Simulation summary

We ran DFT-r2SCAN on spinel CdCr2O4 (Fd-3m, cubic) (spins antiparallel between neighbouring (001) planes) (remark: doubtful) and found that its total energy with respect to the ferromagnetically initialized calculation is 1.31 meV per Cr atom. We ran DFT (LDA) on Ni3Sn2Sb2 (Cm) (+2% biaxial strain in the (001) plane) and found that its lattice parameter a is 12.28 Å, its b-axis length is 4.071 Å, its unit-cell parameter c is 5.118 Å, its crystal density is 8.792 g/cc, its mean nearest-neighbour (NN) spacing is 2.564 Å and its min. Sn–1NN distance is 2.527 Å. When Al2C2TaZr3 (P3m1, trigonal) (ε = +1.5% along [0001], all other strain components zero) is calculated with DFT-r2SCAN, the mean nearest-neighbour (NN) spacing is 2.445 Å, the min. C–1NN distance is 2.209 Å and the distance from C to its farthest first-shell neighbor is 2.309 Å. We ran SCAN on GeSi2 (I-4m2, tetragonal) (under biaxial strain of +0.5% in the (001) plane) and found that its V/N is 21.0 Å3/atom. When HfS8Ti3 (I-42m, tetragonal) is calculated with PET-OMat-S (machine-learned potential), the V/N is 19.2 Å3/atom. We ran PBE+D3(BJ) on Bi4S3Te3 (R3m) (+0.5% biaxial strain in the (0001) plane) and found that its elastic strain energy is 0.354 meV per atom and its half-trace of the in-plane stress tensor (compression negative) is 0.393 GPa. When YAlN2 (R-3m) is calculated with DFT (LDA), the average electron effective mass is 0.30 mₑ. Experimentally, Au6Cs4S5 (P31m) has a volume of 32.04 Å³/atom (diffraction). We ran DFT-PBEsol on Au6Cs4S5 (P31m, trigonal) and found that its V/N is 32.0 Å3/atom. In the lab, unstrained CSi (α, wurtzite, P63mc) shows an electron mass of 0.6 m_e. When 33R-CSi (ε = -3% along [1-100], all other strain components zero) is calculated with DFT (LDA), the average electron effective mass is 0.47 mₑ. When Sc2MnS4 (Fd-3m) is calculated with DFT-r2SCAN, the magnetic moment is 0.71 Bohr magnetons per atom. When F2In2MgN2 (F-43m, cubic) is calculated with DFT-r2SCAN, the formation energy from the elements is -1.12 eV atom⁻¹. When Cu2Ni6PdSn3 (P-3m1, trigonal) (at 3 gigapascals) is calculated with PET-MAD-S 1.6 (machine-learned potential), the V/N is 13.0 Å3/atom. We ran DFT-PBE on CoLuNi4Pb (Pnma, orthorhombic) and found that its magnetic moment is 0.00 Bohr magnetons per atom. We ran GFN1-xTB (tight binding) on GeSi (P-6m2, hexagonal) and found that its bulk modulus is 78 GPa. When InN5Sc4 (R-3m, rhombohedral) (under biaxial strain of +3% in the (0001) plane) is calculated with DFT-PBEsol, the hole eff. mass (directional harmonic avg.) is 0.610 mₑ and the half-trace of the in-plane stress tensor (compression negative) is 12.69 GPa. We ran DFT-PBE on Ba2O6TiZr (P4/mmm, tetragonal) and found that its V/N is 14.1 Å3/atom.